First-principles data

KTlSr2Br6 (No. 146); B3PW91; volume: 40.3 Å³ per atom
CdHgSTe (No. 8), under +2.4% shear between [010] and [001]; HSE06 hybrid DFT; computed smallest direct gap: 0.636 eV; energy relative to the unstrained cell: 0.978 meV/atom; shear stress: 0.432 GPa
TiNb2TaC3 (No. 160); r²SCAN+SOC; density of states within about 0.2 eV of the Fermi level: 0.514 states/eV per atom
ZnWF6 (No. 149); MACE-MPA-0 (machine-learned potential); volume: 13.6 Å³ per atom
MoNiGe2 (No. 99); MS-B86bl (remark: doubtful: it includes the strain energy of another functional's geometry); energy of formation: 0.05 eV per atom
Hf2AlN MAX phase; DFT (PBEsol); energy of formation: -1.17 eV per atom
MgHgTeSe (Cm); HSE06 hybrid DFT; volume: 30.9 Å³ per atom
CdI2-type SiS2 (P-3m1), +0.75% uniaxial strain along [11-20]; optB88-vdW (remark: without LO-TO splitting); top optical phonon: 546 cm⁻¹ [expt.: unstrained SiS2 (bulk chain structure of edge-sharing tetrahedra, Ibam): highest zone-centre phonon = 630 cm⁻¹ (Raman)]
TaW5 (No. 65), -1.2% strain applied along the [001] axis; DFT (PBEsol); lowest optical phonon at the zone centre (negative if imaginary): 152.9 cm⁻¹
NaBaAgVSe4 (I-4); DFT (PBEsol) (remark: without LO-TO splitting); top optical phonon: 324 cm⁻¹
CdHg3Te4 (No. 121), at 2 GPa; r²SCANh; computed smallest direct gap: 0.441 eV
TlScS2 (P63/mmc); revTPSS (remark: doubtful: it includes the strain energy of another functional's geometry); energy of formation: -1.43 eV per atom
AgAu2TeSe3I (Cm), +3% uniaxial strain along [001]; DFT (PBEsol) (remark: without LO-TO splitting); top optical phonon: 212 cm⁻¹
Ga2AlN3 (C2221); DFT-LDA; computed band gap: 2.65 eV [expt.: Ga2AlN3 (alloy, P63mc): band gap = 4.09 eV (film, photoluminescence peak)]
tetragonal perovskite strontium hafnate, biaxially strained by +4.5% in the (100) plane, cell otherwise fixed; r2SCAN meta-GGA; energy relative to the unstrained cell: 64.21 meV/atom; mean in-plane stress, positive in tension: 14.97 GPa
dimanganese boride (Mn2B) (No. 140); PBEsol+DMFT; largest lasting moment of a d shell in the paramagnet: 0.329 μB; largest instantaneous moment of a d shell: 1.976 μB; mass enhancement of the quasiparticles: 1.459